As measured, AgAuTe4 (P2/c) has a bulk modulus of 41.1 GPa (low-pressure monoclinic P2/c, single crystal, 300 K, high-pressure XRD). We ran revPBE+D3 on AgAuTe4 (space group P2/c) and found that its bulk modulus is 32 GPa. Experimentally, ScIr2 (Fd-3m) has a formation enthalpy of -199 kJ/mol (by direct synthesis calorimetry). We ran r2SCAN+rVV10 on C15 ScIr₂ and found that its energy of formation is -0.78 eV/atom. When tetragonal CsAuI3 perovskite (space group I4/mmm) is calculated with BLYP, the energy of formation is -0.78 eV/atom. Measurements on Cu6Sn5 (C2/c) find a bulk modulus of 84.4 GPa (ultrasonic pulse-echo). When Cu6Sn5 (space group C2/c) is calculated with DFT-HSE06, the bulk modulus is 84 GPa.